First-principles data

TiCr<sub>2</sub>NbO<sub>8</sub> (space group C222) was studied in r2SCAN, where its mean atomic volume equals 11 Å³/atom.
Within PBEsol, CsCoS2 (space group R3m) is found to have a mean atomic volume of 20 Å³/atom.
In<sub>2</sub>Ga<sub>2</sub>P<sub>3</sub>As (space group Pm) (+1.5% (001) biaxial strain) was studied in r2SCAN, where its mean atomic volume equals 24 Å³/atom.
Within r2SCAN, In5AlP5Sb (space group Pmm2) (-2% uniaxial strain along [100]) is found to have a mean atomic volume of 26 Å³/atom.
ZrRuCoGe (space group P42/mmc) was studied in r2SCAN, where its mean atomic volume equals 15 Å³/atom.
Experimentally, unstrained Ba2ZrO4 (I4/mmm) has a volume of 17.16 Å³/atom (diffraction). Ruddlesden-Popper Ba2ZrO4 (space group I4/mmm) (+2% uniaxial strain along [001]) was studied in PET-MAD-S 1.6 (machine-learned potential), where its mean atomic volume equals 17 Å³/atom.
As measured, unstrained Fe (Im-3m) has a volume of 11.64 Å³/atom (10 K, diffraction). α-iron (-2.4% axial strain in the [111] direction) was studied in PBEsol, where its mean atomic volume equals 11 Å³/atom.
Within LDA, CsCdAs<sub>3</sub>O<sub>6</sub> (space group R3) is found to have a mean atomic volume of 18 Å³/atom.
Within rigid-ion Morse (force field), TiGeO<sub>4</sub> (space group Cmmm) is found to have a mean atomic volume of 10 Å³/atom.
Within LDA, RbTlLi<sub>2</sub>Cd<sub>2</sub>Te<sub>4</sub> (space group C222) is found to have a mean atomic volume of 28 Å³/atom.
In experiments on NbO2 (I41/a), the volume is 11.72 Å³/atom (diffraction). alpha-niobium dioxide (space group I4<sub>1</sub>/a) was studied in PBEsol, where its mean atomic volume equals 12 Å³/atom.
Within PBEsol, VTi<sub>2</sub> (space group Fd-3m) is found to have a mean atomic volume of 16 Å³/atom.
When C8H6N2S6 (P21/c) at ambient pressure is measured, the volume is 13.60 Å³/atom (150 K, diffraction). C<sub>8</sub>H<sub>6</sub>N<sub>2</sub>S<sub>6</sub> (space group P2<sub>1</sub>/c) (under an applied pressure of 0.5 GPa) was studied in PET-OMat-S+D3(BJ) (machine-learned potential) (remark: doubtful: it relaxed to a cell whose proportions differ from the given one's by over 8%), where its mean atomic volume equals 13 Å³/atom.
In experiments on C14H8S6 (P21/c), the volume is 13.42 Å³/atom (298 K, diffraction). Within r2SCAN+D3(BJ), C14H8S6 (space group P21/c) is found to have a mean atomic volume of 13 Å³/atom.
Sn<sub>2</sub>SiSe<sub>3</sub>S (space group Cm) (ordering with Cm symmetry, 56% of pairs unlike) was studied in MACE-MPA-0 (machine-learned potential), where its mean atomic volume equals 32 Å³/atom.
Within CHGNet 0.3.0 (machine-learned potential), Pd<sub>2</sub>In<sub>3</sub> (space group P-3m1) (-1.2% (0001) biaxial strain) is found to have a mean atomic volume of 21 Å³/atom.
Y<sub>4</sub>Zn<sub>3</sub>Ga (space group R-3m) (+2.4% axial strain in the [1-100] direction) was studied in r2SCAN, where its mean atomic volume equals 23 Å³/atom.
IrAlO<sub>4</sub> (space group Pmmn) was studied in MACE-MPA-0 (machine-learned potential), where its mean atomic volume equals 10 Å³/atom.
HfPtS<sub>3</sub>Te (space group P3m1) was studied in LDA, where its mean atomic volume equals 21 Å³/atom.
ZrSnS<sub>4</sub> (space group P-4m2) was studied in PBEsol, where its mean atomic volume equals 23 Å³/atom.
Within PET-OMAD-S (machine-learned potential), CuPdAu<sub>7</sub> (space group P312) is found to have a mean atomic volume of 16 Å³/atom.
HfSi<sub>4</sub>C<sub>4</sub>Sn (space group Cm) (-3% (001) biaxial strain) was studied in r2SCAN, where its mean atomic volume equals 13 Å³/atom.
Co4Ni (space group Immm) was studied in EAM (force field), where its mean atomic volume equals 12 Å³/atom.
ordered Mg<sub>0.125</sub>Zn<sub>0.875</sub>O (space group Cm) was studied in PBEsol, where its mean atomic volume equals 12 Å³/atom.